First-principles data

Ir3 W1 (Pm-3m, cubic) by MACE-MPA-0 (machine-learned potential) => volume 14.7 Å³ per atom [experiment: Ir3 W1 (P63/mmc): volume = 14.35 Å³/atom (diffraction)]
ordered WSe1.25Te0.75 (P3m1, trigonal), -1% biaxial strain in the (0001) plane by rev-vdW-DF2 => volume 22.1 Å³ per atom
Br6 Ti1 Zn1 (Fm-3m, cubic) by TASK => calculated smallest direct gap 1.335 eV
Cr2 Rh5 Ru5 (Pmmm, orthorhombic) by rVV10 => density of states within about 0.4 eV of the Fermi level 1.171 states/eV per atom